Computed values

compound	space group	case	experimental value	method	remark	result
CsCu2Cl3	Cmcm	+4.5% biaxial strain in the (001) plane, other dimensions held	CsCu2Cl3 (Cmcm): optical gap 4.33 eV (film, 90 K, optical absorption)	GGA-PBEsol	-	calculated band gap 1.86 eV
InHfMgC	P$\bar{6}$m2, no. 187	-	-	GGA-PBEsol	-	formation energy -0.32 eV per atom
PbAl$_2$SrO$_6$	P4/mmm, no. 123	at a pressure of 16 GPa	-	PW91	-	density of states within about 0.2 eV of the Fermi level 0.503 states/eV per atom
MnMgBr$_4$	-	2D sheet	-	r²SCAN	-	magnetic moment 0.83 μB per atom
GaInS$_3$	I4/mcm, no. 140	-	-	r²SCAN	doubtful	density of states within about 0.2 eV of the Fermi level 0.088 states/eV per atom
SnTiBa$_2$O$_6$	P4/mmm, no. 123	(001)-plane biaxial strain: +0.75%	-	PET-OMat-S (machine-learned potential)	-	energy relative to the unstrained cell 1.362 meV/atom; mean in-plane stress, positive in tension 2.067 GPa
ZrHfN$_2$	P4/mmm, no. 123	ε_[100] = -1%, uniaxial	-	GGA-PBEsol	-	density of states within about 0.2 eV of the Fermi level 0.304 states/eV per atom; mean Fermi velocity 10.21 10⁵ m/s; energy relative to the unstrained cell 1.337 meV/atom; uniaxial stress, positive in tension -3.609 GPa
Hf2PtNiGe2	P-4m2	-1% biaxial strain in the (001) plane	-	GGA-PBE	-	strain normal to the (001) plane 1.024 %
Cr$_4$CdCoO$_8$	F$\bar{4}$3m, no. 216	-	-	LDA	not the ground state	largest spin moment on one atom 2.701 μB
TmFe2In	Fm-3m	-	-	GGA-PBEsol	-	formation energy 0.15 eV per atom
ilmenite TiMgO$_3$	-	constrained to the MgGeO$_3$ lattice	unstrained TiMgO3 (geikielite, R-3): band gap 3.7 eV	HSEsol	-	calculated smallest direct gap 5.405 eV
spinel In$_2$CdO$_4$	Fd$\bar{3}$m, no. 227	-3% (110) biaxial strain, out-of-plane dimension fixed	-	GGA-PBE	-	mean distance to the nearest neighbour 2.170 Å; shortest distance from In to its first shell of neighbours 2.171 Å; longest distance from In to its first shell of neighbours 2.185 Å
Al$_2$YSi$_2$	P$\bar{3}$m1, no. 164	-	volume 20.06 Å³/atom (diffraction)	r²SCAN	-	volume 20.0 Å³ per atom
Ni$_2$La$_2$SrO$_7$	I4/mmm, no. 139	-	-	PBE+U	-	magnetic moment 0.17 μB per atom
rock-salt InN	Fm-3m	-	InN (P63mc): volume 15.39 Å³/atom (diffraction)	r²SCAN	-	volume 12.6 Å³ per atom
AuIn$_2$P$_3$	P3m1, no. 156	-	-	r²SCAN	-	density of states within about 0.2 eV of the Fermi level 0.468 states/eV per atom
Li2LuInO4	I-4m2	on the lattice of Li2ScInO4	-	HSEsol	-	calculated band gap 4.28 eV
SiGe	Cm, no. 8	at a pressure of 3 GPa	-	Tersoff (force field)	-	volume 21.6 Å³ per atom
MoTiCaO$_6$	P312, no. 149	ε_[0001] = -2%, uniaxial	-	GGA-PBE	-	energy relative to the unstrained cell 1.458 meV/atom; uniaxial stress, positive in tension -1.814 GPa
W$_2$S$_3$Se	-	2D sheet, uniaxial ε = +0.5% along the shortest lattice translation	-	GGA-PBEsol	doubtful	ionization energy 5.36 eV
CsLiCrO4	F-43m	+3% biaxial strain in the (111) plane, other dimensions held	-	GGA-PBE	-	energy relative to the unstrained cell 8.192 meV/atom; mean in-plane stress, positive in tension 2.022 GPa
cubic HfPbO$_3$	Pm$\bar{3}$m, no. 221	at a pressure of 16 GPa	HfPbO3 (Pbam) at ambient pressure: volume 14.12 Å³/atom (diffraction)	r²SCAN	-	volume 12.9 Å³ per atom
cubic perovskite PbKBr$_3$	Pm$\bar{3}$m, no. 221	-	-	GGA-PBEsol	-	electron effective mass 0.18 electron masses
Co$_8$MoNb$_2$Ta	R3m, no. 160	-	-	GGA-PBEsol	-	density of states within about 0.4 eV of the Fermi level 1.481 states/eV per atom; spin polarisation near the Fermi level -1.93 %; largest spin moment on one atom 0.106 μB